## InGaZnO₄ in a low-density amorphous state at 4.75 g/cm³, In atom (with a share of the trapped electrons; neighbours O at 2.17, 2.20 and 2.20 Å; nearest metal Zn at 2.54 Å; 2.87 Å from the defect) at an O vacancy (charge 0; the missing O was bonded to 2 In, 1 Ga and 1 Zn; nearest metals Ga at 2.0 Å, Zn at 2.5 Å, In at 2.6 Å, In at 2.9 Å and Zn at 3.3 Å)
HSE06 ΔSCF on r²SCAN geometries results
remark: not checked against measurements; a learned potential made the glass
In 3d binding energy relative to the average for indium in the defect-free film: -0.36 eV

## Zn(C₂H₅)₂ on the (110) surface of molybdenum precovered with 14.3 zinc atoms per nm², 1.12 nm² cell
rev-vdW-DF2 results
remark: this method missed its lab check on clean surfaces; an adsorbed state may be short-lived; it may split as it lands
change in adsorption energy relative to the clean surface (positive = weaker binding): 1.05 eV

## dimerized Si(100) (2×1) with a monolayer of F, one on each dimer atom, Ga atom (in C4H10Ga; bonded to 2 C, and to F of the surface) of reacted GaEt3 (split into C4H10FGa (with F from the slab, with no bond to the surface) and C2H5 (on Si)), coverage 0.85 per nm²
r²SCAN on r²SCAN+rVV10 geometries results
remark: other products may be lower
Bader charge on Ga in the ground state: 1.45 e
Bader atomic charge q(Ga) in the core-hole final state, hole charge counted: 1.75 e
screening electrons gained by the adsorbate with the core hole (Bader count, which overstates charge transfer): 0.20

## ZB indium monophosphide, Ga on the P site, net spin 2 μB at charge 0 and 1 μB at charge -1
DD-r²SCAN results
remark: the spin is unsure
configuration coordinate displacement ΔQ for the 0/-1 transition: 3.10 amu^½ Å
ΔR_max between charge states 0 and -1: 0.15 Å

## tetragonal TiAlN₂ (space group I4₁/amd, no. 141), bound F–vacancy pair, with the vacancy on the Al site,, F next to 1 Al and 2 Ti and 4 N, one Ti atom moved from its own site to a site of Al, including the vacancy's formation, F taken from F2 gas, removed Al referred to the pure element
r²SCAN+rVV10 on rescaled r²SCAN geometries results
remark: not checked against measurements
solution energy without ZPE correction: 1.51 eV
solution energy including r2SCAN zero-point energy: 1.55 eV

## cubic beryllium selenide (space group F4̄3m, no. 216), (111) ESF
LDA on r²SCAN geometries results
electron potential-energy step across the fault, towards the cation face: -0.022 eV

## bare Ru(0001) vs. a-HfO₂ (6.7 OH/nm²), initial uptake of HfCl4 after the inhibitor diethyl disulfide (100 Pa; a full layer wherever it stays), precursor at 10 Pa
transition-state theory on r²SCAN+rVV10 (no better than guessing on published processes) results
remark: this method missed its lab check on sticking probabilities; first steps on ideal surfaces, not a film's selectivity; one patch of a glass that a learned potential made; the limits are for a further step that takes 1 s or no time; this approach missed its lab check on selectivity; uptake on HfO2 may be too high; uptake on Ru(0001) is rough
lower bound on log10(r_uptake on Ru(0001) / r_uptake on HfO₂) at 250 °C: -7.8
lower bound on log10(r_uptake on Ru(0001) / r_uptake on HfO₂) at 350 °C: -9.2
upper limit of the common logarithm of the uptake rate on Ru(0001) divided by that on HfO₂, 250 °C: -6.7
upper limit of the common logarithm of the uptake rate on Ru(0001) divided by that on HfO₂, 350 °C: -6.3

## single Ru adatom on TiN(111), with a full layer of O in the places of the next N, and H on one O in three, unreacted with the surface
PBEsol results
remark: the same calculation in r2SCAN+rVV10 missed its lab check; rests on an intact structure that is metastable against reacting with the surface; an idealized termination
binding energy relative to the free atom (positive = bound): 2.78 eV

## pair of neutral Ne and Tl atoms in vacuum, lowest electronic state found, head-on collision, by centre-of-mass energy
scalar-relativistic LDA results
remark: not checked against measurements; lacks spin-orbit coupling, which matters here
minimum internuclear distance at a collision energy of 1 eV: 2.063 Å
minimum internuclear distance at a collision energy of 3 eV: 1.816 Å
minimum internuclear distance at a collision energy of 10 eV: 1.534 Å
minimum internuclear distance at a collision energy of 30 eV: 1.281 Å
minimum internuclear distance at a collision energy of 100 eV: 1.007 Å

## amorphous SiO2 with 4.1 OH per nm², reaction O-H* + MoO2Cl2 → O-MoO2Cl* + HCl at a full inhibitor layer of (3-aminopropyl)triethoxysilane (bound by APTES + H* → SiC7H18NO2* + C2H6O; 1.4 per nm²), less one molecule per cell,, 1.45 nm² cell, gas at 10 Pa
transition-state theory on HSE06-D3(BJ)//r²SCAN+rVV10 results
remark: not checked against measurements; one patch of a glass that a learned potential made; the slab has a lower form; with estimated vibrations
activation energy of the reaction from the adsorbed state, from the local Arrhenius slope at 400 °C: 1.27 eV
log10 of the first-order rate constant for reaction of the adsorbed species, in s⁻¹, at 400 °C: 3.7
log10 kr (reverse reaction, kr in s⁻¹) at 400 °C: 7.9
log10 of the reactive uptake coefficient at 400 °C: -5.5

## Be/O co-substituted wurtzite Al₀.₇₅Sc₀.₂₅N (2.08% of cation sites Be, 2.08% of anion sites O), stress-free, one quasi-random Al35Sc12BeN47O cell
LDA results
remark: the same calculation in r2SCAN+rVV10 missed its lab check
ε∞ (E ⊥ c): 5.10
out-of-plane optical dielectric constant (parallel to c): 5.38

## clean Ru(0001), band of the Al-Cl stretch of Cl bonded to Al (one mode per cell) at the reacting site after the step AlCl3 → AlCl2* + Cl*, 1.0 nm² cell
rev-vdW-DF2 results
remark: not checked against measurements; the product may have lower forms
out-of-plane IR intensity per cell: 55 km/mol

## monoclinic hafnium(IV) oxide (space group P2₁/c, no. 14), Rh in an interstitial position, net spin 1 μB at charge +2 and 0 μB at charge +1
DD-r²SCAN results
remark: the host also self-traps holes; such values missed their lab check
emission bandwidth at 0 K for hole capture by a center of charge +1: 0.48 eV

## cubic wolfram (space group Im3̄m, no. 229), substitutional Au
PBEsol results
remark: this method missed its lab check
elastic dipole P, with Pij = P δij (positive for expansion of the host): 2.7 eV

## amorphous phase of In-Ga-Zn-O with 3:2:1 cation stoichiometry, Ga atom (bonded to 5 O; to 6 O without the defect; 2.06 Å from the defect) at an O vacancy (charge 0; the missing O was bonded to 3 In and 1 Ga; nearest metals In at 1.4 Å, Ga at 2.1 Å, In at 2.3 Å, In at 2.6 Å and Zn at 3.3 Å)
LAK on r²SCAN geometries results
remark: such values missed their lab check; a learned potential made the glass; it may ionize in a larger cell
C_Q(⁷¹Ga): 9.1 MHz

## GaN (wurtzite), Y content 16.7% of cation sites, (0001) film at 0% biaxial strain, one quasi-random Ga40Y8N48 cell, lowest unconstrained path found for polarization reversal in 48 formula units
PBEsol results
remark: not checked against measurements
energy barrier for polarization reversal: 89.8 meV per formula unit

## M-phase (P21/c) Hf₀.₅Zr₀.₅O₂ (011) film with 8 layers of metal ions and vacuum on both sides, Hf and Zr in alternate planes, in-plane lattice relaxed, with areas as cut, bare
r²SCAN+rVV10 results
remark: this method missed its lab check
interlayer relaxation between cation layers 1 and 2 relative to the bulk (numbered from the surface, averaged over both faces): -17.3 %
interlayer relaxation between cation layers 2 and 3 relative to the bulk (numbered from the surface, averaged over both faces): 6.0 %
interlayer relaxation between cation layers 3 and 4 relative to the bulk (numbered from the surface, averaged over both faces): -3.0 %
interlayer relaxation between cation layers 4 and 5 relative to the bulk (numbered from the surface, averaged over both faces): 1.6 %

## surface step NH₃* + F* → NH₂* + HF* on the (111) face of iridium
optB88-vdW//rev-vdW-DF2 results
remark: not checked against measurements
reaction energy with each species adsorbed separately: 0.44 eV

## dimerized Ge(100)-(2×1) with one terminal Ge-H bond per dimer atom, etch step (*Ge)2GeF2 + H2O(g) → (*Ge)GeF2(OH) + *GeH (H2O breaking the Ge-Ge back bond; once the site has reacted with 1 HF), 1.28 nm² cell
transition-state theory on RPBE//r²SCAN+rVV10 results
remark: r2SCAN+rVV10 missed its lab check on barriers
common logarithm of the rate in s⁻¹ per empty site for crossing the barrier from the gas at 1 Torr and 25 °C: -22.2
common logarithm of the rate in s⁻¹ per empty site for crossing the barrier from the gas at 1 Torr and 250 °C: -11.5
common logarithm of the rate in s⁻¹ per empty site for crossing the barrier from the gas at 1 Torr and 600 °C: -5.7

## wurtzite-phase AlN (0001) layer between two grounded Si-terminated CoSi₂ (111) contacts, 8 cation planes thick, fluorite-type CoSi2 strained to fit the film, abrupt single-domain model
r²SCAN+rVV10 results
remark: not checked against measurements
average out-of-plane polar cation–anion displacement in the bulk: 0.59 Å

## GaN (wurtzite), Lu content 25% of cation sites, stress-free, one quasi-random Ga36Lu12N48 cell, uniform polarization reversal through the layered hexagonal structure
PBEsol results
remark: the same calculation in r2SCAN+rVV10 missed its lab check; real films switch at far lower fields
intrinsic coercive field from max. dE/dP along the path, forward switching: 25.7 MV/cm
ideal coercive field from the steepest point of the switching energy profile, backward: 24.8 MV/cm

## amorphous In-Ga-Zn oxide (In:Ga:Zn = 1:1:4), O atom (neighbours Zn at 2.01 Å (which has 4 O), Zn at 2.02 Å (4 O), Zn at 2.05 Å (4 O), Zn at 2.07 Å (4 O); 1.93 Å from the defect) at an O vacancy (charge +2; the missing O was bonded to 4 Zn; nearest metals Zn at 2.0 Å, Zn at 2.1 Å, Zn at 2.2 Å, Zn at 2.8 Å and Zn at 3.3 Å)
r2SCAN results
remark: not checked against measurements; a learned potential made the glass; without the cell's charged background, about 0.2 eV higher per unit of positive charge; with the core hole its sign may differ
initial-state contribution to the O 1s binding energy shift from the average over O atoms in the defect-free film: 0.16 eV
initial-state O 1s core-level shift (CLS) from the same atom's binding energy in the pristine structure: 0.56 eV

## gas-phase ion-pair formation e⁻ + NiH(dmap) → NiH⁻ + dmap⁺ (rearranged) + e⁻, dmap: 1-dimethylamino-2-propoxo
B2GP-PLYP-D3(BJ)//ωB97X-D3(BJ) results
remark: not checked against measurements; a ground state's spin is unsure
thermodynamic threshold energy at 0 K: 8.50 eV

## FE-phase ZrO₂ (Pca21) with [Y] = 6.25% of cation sites, compensating [V_O] = 1.56% of O sites and the dopants filling consecutive cation c-planes one by one, stress-free, Zr30Y2O63 cell, uniform polarization reversal with the polar and spacer layers swapping roles
PBEsol results
remark: the same calculation in r2SCAN+rVV10 missed its lab check; real films switch at far lower fields
intrinsic coercive field from max. dE/dP along the path, forward switching: 6.3 MV/cm
ideal coercive field from the steepest point of the switching energy profile, backward: 5.5 MV/cm

## TiSi(210) surface reaction CHNH₂* → CHNH* + H* (Si-terminated slab, cell edges b < c < a)
rev-vdW-DF2 results
N-H bond length in the transition state (breaking bond): 1.48 Å
magnitude of the imaginary frequency at the transition state in the rigid-slab approximation: 1153 cm⁻¹
q_Bader(ads) at the TS: -1.34 e
zero-point energy contribution to the forward activation barrier: -0.21 eV

## gas-phase dissociation Zr(iPr)(OMe)3⁻ → Zr(iPr)(OMe)2 + OCH3⁻
ωB97M-V//ωB97X-D3(BJ) results
remark: not checked against measurements; the ion is at best metastable
dissociation energy D_0: 3.14 eV

## the reaction CH3NH2* → CH3* + NH2* on Al-terminated θ-CuAl2(001)
rev-vdW-DF2 results
remark: not checked against measurements
reaction energy with each species adsorbed separately: -0.98 eV

## β-trisilicon tetranitride, Be on the Si site
HSE06 results
Be–N nearest-neighbour bond length for charge 0: 1.70 Å
beryllium displacement from the lattice site in the 0 charge state: 0.05 Å
Be–N nearest-neighbour bond length for charge -1: 1.71 Å
beryllium displacement from the lattice site in the -1 charge state: 0.09 Å

## the aqueous cleavage of the Ge-Ge bond of GeH2(OH)-GeH3 (a cluster model of germanium) by F⁻, 3 further explicit waters, etchant at 1 mol/L, associative path
ωB97M-V/C-PCM//B3LYP-D4 results
remark: this method missed its lab check; no saddle was found, so a constrained structure stands in for it; in ωB97M-V/SMD it lies below a neighboring minimum, so is no barrier from that side
G_rel of the 3rd TS (Ge-O bond-forming step, T = 25 °C, zero at separated reactants): 101.0 kJ mol⁻¹

## wurtzite zinc monoxide (space group P6₃mc, no. 186), oxygen divacancy (Va_O–Va_O), net spin 1 μB at charge +1 and 0 μB at charge 0
HISS results
remark: one charge is never the lowest (negative U); the pair isn't bound at some charges; such values missed their lab check
relaxation energy in charge state +1, from the equilibrium geometry of charge state 0: 1.05 eV
electron–phonon coupling strength (Huang–Rhys factor) in charge state +1, from the geometry of charge state 0: 57
ħΩ (charge +1, +1/0 configuration coordinate): 15 meV
relaxation energy in charge state 0, from the equilibrium geometry of charge state +1: 1.13 eV
electron–phonon coupling strength (Huang–Rhys factor) in charge state 0, from the geometry of charge state +1: 51
ħΩ (charge 0, +1/0 configuration coordinate): 19 meV

## B33 ZrAl
RPBE results
lattice parameter a: 3.3876 Å
lattice parameter b: 11.001 Å
c: 4.3187 Å
experimental value: a = 3.353, b = 10.866, c = 4.266 Å (on the paper's own axes)

## hexagonal SiC (4H, P6₃mc) containing 7.6×10²⁰ B atoms/cm³ in place of 1.56% of the C atoms, periodic array of neutral dopants, site beside 4 Si (quasi-cubic), at the undoped r2SCAN lattice, site symmetry 3m, no spin-orbit coupling
LAK on r²SCAN geometries results
remark: not checked against measurements; another form is close in energy, and other methods may prefer it; its carriers are neither clearly free nor bound; the valence band edge is ill-defined
shift of the lowest minority-spin VBM-derived level upon doping: -0.202 eV
minority-spin spectral weight of the lowest VBM sublevel: 43 %
dopant-induced shift ΔE of the second-lowest sublevel of the minority-spin valence-band edge: 0.287 eV
2nd-lowest Ev sublevel spectral weight (minority spin): 56 %